First-principles data

Task: estimate the DFT-HSE06 result for RbAg3Se2 (C2/m, #12).
Answer: volume 26 Å³/atom
Measurements on it find a volume of 24.75 Å³/atom (diffraction).

Task: estimate the DFT-r2SCAN result for the (110) surface of CdSiN2 (I-42d) (6.7 Å film).
Answer: ionization energy 5.6 eV

Task: estimate the OFR2 result for Mg2InY3Zn3 (Amm2, #38) (remark: doubtful: it includes the strain energy of another functional's geometry).
Answer: formation energy -0.4 eV/atom

Q: What does DFT-HSE06 give for Li4YLu3Pt4Ge4 (P-43m, #215)?
A: The energy of mixing from LiLuPtGe and LiYPtGe in the F-43m structure is 0.13 meV/atom.

Task: estimate the PET-OMat-S (machine-learned potential) result for Ir5Ni (P4/mmm, #123).
Answer: volume 14 Å³/atom

Q: What does DFT-PBEsol give for Mo3Ga3B (Imm2, #44)?
A: The volume is 14 Å³/atom.

Task: estimate the DFT-HSE06 result for a sheet of Hf2S3Te.
Answer: ionization energy 5.4 eV

Q: What does rev-vdW-DF2 give for a free-standing 2D crystal of La2GeI2 (R-3m, #166) (2-layer stack)?
A: The calculated smallest direct gap is 0.380 eV.

Task: estimate the HISS result for the (10-11) face of CoCu (R-3m, #166) (8.5 Å slab).
Answer: work function 4.5 eV

Task: estimate the DFT-r2SCAN result for a neutral Fe-site vacancy (site 2 of 4) in Fe15Si (Pm-3m, #221) (periodic cell with 32 atoms).
Answer: density of states within about 0.4 eV of the Fermi level 0.616 states/eV per atom, spin polarisation near the Fermi level -47.34 %, net spin moment of the cell 75.92 μB and largest spin moment on one atom 2.935 μB

Q: What does DFT-r2SCAN give for the (10-10) face of V2W7 (P-3m1, #164) (11.4 Å slab)?
A: The work function is 4.2 eV.

Task: estimate the HSE12s result for a (001)-oriented slab of CdHfF6 (thickness ~8 Å, H replacing the outermost F atoms).
Answer: electron affinity 3.7 eV

Q: What does DFT-PBEsol give for Sn-site Sb (site 1 of 2) in Ge3Sn2SiN8 (Pm, #6) (1 of 4 replaced)?
A: The substitution energy is 1.9 eV.

Task: estimate the SevenNet-0 (machine-learned potential) result for a neutral Zn-site vacancy (site 4 of 5) in La2Zn7Ga (P-4m2, #115) (30 atoms per supercell, pure elements as reference).
Answer: formation energy 0.7 eV

Task: estimate the BEEF-vdW result for Zr6C3O2 (C2/m, #12) (remark: doubtful: it includes the strain energy of another functional's geometry).
Answer: formation energy -1.6 eV/atom

Task: estimate the DFT-HSE06 result for Al-site Si (next to 6 Al, 2 Mo, 2 Rh and 2 W) in WMoRhAl5 (P4/mmm, #123) (1 of 20 replaced) (remark: doubtful: the cell isn't fully relaxed).
Answer: substitution energy -1.4 eV

Task: estimate the DFT-r2SCAN result for Ba2Sc2Cu2TeSe5 (Amm2, #38).
Answer: density 5.534 g/cm³, mean distance to the nearest neighbour 2.636 Å, lattice constant a 10.50 Å, lattice constant b 4.106 Å, lattice constant c 14.12 Å and mean distance from Te to its nearest neighbour 2.568 Å

Task: estimate the DFT-PBEsol result for a neutral F-site vacancy (4-fold site) in Cs2KCdF6 (C2/m, #12) (30 atoms per supercell, pure elements as reference).
Answer: formation energy 0.6 eV

Task: estimate the DFT-PBEsol result for a neutral In-site vacancy (site 3 of 3) in ordered In0.5Al0.5N (Cm, #8) (periodic cell with 32 atoms).
Answer: net spin moment of the cell 3 μB and largest spin moment on one atom 0.595 μB

Task: estimate the DFT-PBEsol result for the (010) face of Fe5PtPdNi3 (Amm2, #38) (5.4 Å slab).
Answer: net magnetic moment 1.8 μB/atom

Q: What does DFT-HSE06 give for a neutral Mo-site vacancy in ZrTaMo2S8 (P-6m2, #187) (36 atoms per supercell, pure elements as reference) (remark: doubtful: it includes the strain energy of another functional's geometry)?
A: The formation energy is 6.2 eV.

Task: estimate the DFT (LDA) result for a neutral Ca-site vacancy (4-fold site) in Ca5NbN4F2 (Amm2, #38) (periodic cell with 36 atoms).
Answer: density of states within about 0.4 eV of the Fermi level 0.088 states/eV per atom

Task: estimate the DFT-PBEsol result for Pb3Sn2STe4 (R3m, #160).
Answer: lowest optical phonon at the zone centre (negative if imaginary) 25.38 cm⁻¹

Task: estimate the PET-OMAD-S (machine-learned potential) result for Sc5AsSe4 (Immm).
Answer: shear modulus (Hill average) 45.79 GPa, Young's modulus (Hill average) 117.7 GPa, Poisson's ratio (Hill average) 0.285, longitudinal speed of sound in a polycrystal 5.410 km/s, transverse speed of sound in a polycrystal 2.968 km/s and elastic Debye temperature 365.0 K

Q: What does DFT-HSE06 give for the (100) surface of Cs2PbF2Cl2 (I4/mmm) (4.9 Å film)?
A: The mean distance to the nearest neighbour is 2.673 Å, the distance between the film's outermost nuclei is 2.964 Å and the shortest distance between two atoms is 2.183 Å.

Task: estimate the PET-MAD-S 1.6 (machine-learned potential) result for Cu2HfSeS2 (P21/m, #11).
Answer: formation energy -1.0 eV/atom

Task: estimate the HSE12s result for the (001) face of WSTe (F-43m, #216) (5.1 Å slab).
Answer: ionization energy 5.1 eV

Q: What does DFT-r2SCAN give for Al-site Ge in ZrNbAlC (P-3m1, #164) (1 of 8 replaced)?
A: The density of states within about 0.4 eV of the Fermi level is 0.361 states/eV per atom.

Task: estimate the DFT-PBEsol result for the (110) face of V3Ag2 (I4/mmm, #139) (8.5 Å slab).
Answer: work function 4.5 eV

Q: What does HSE12 give for a (100) film of CaPd2InGa (about 9 Å thick (on the ordered crystal's own axes), with Al for the outermost Ga)?
A: The density of states within about 0.2 eV of the Fermi level is 0.383 states/eV per atom.

Task: estimate the vdW-DF-C09 result for the (100) face of MgPb4Se5 (C2/m, #12) (18.3 Å slab) (remark: doubtful: it includes the strain energy of another functional's geometry).
Answer: surface energy 0.6 J/m2

Task: estimate the MACE-MPA-0 (machine-learned potential) result for Fe2AlB2 MAB phase.
Answer: volume 9 Å³/atom
Experimentally, it has a volume of 9.28 Å³/atom (diffraction).